Calculated properties

Q: What does DFT (r2SCAN) give for Y₂C₃N₆ (C2/m, No. 12) ((001) in-plane biaxial strain of +2.4%) (remark: without LO-TO splitting)?
A: The highest zone-center phonon frequency is 2088 cm-1.

Q: What does DFT-PBEsol give for GeSiC (P3m1) (-3% uniaxial strain along [0001], other dimensions held) (remark: without LO-TO splitting)?
A: The highest zone-center phonon frequency is 769 cm-1.

Task: estimate the DFT (r2SCAN) result for CaNiF6 (R-3) (+4.5% uniaxial strain along [1-100], other dimensions held) (remark: without LO-TO splitting).
Answer: highest zone-center phonon frequency 638 cm-1

Q: What does DFT-PBEsol give for LiF (Fm-3m) (-1.6% biaxial strain in the (110) plane) (remark: without LO-TO splitting)?
A: The highest zone-center phonon frequency is 362 cm-1.
In the lab, unstrained LiF (Fm-3m) shows a highest zone-centre phonon of 305.2 cm⁻¹.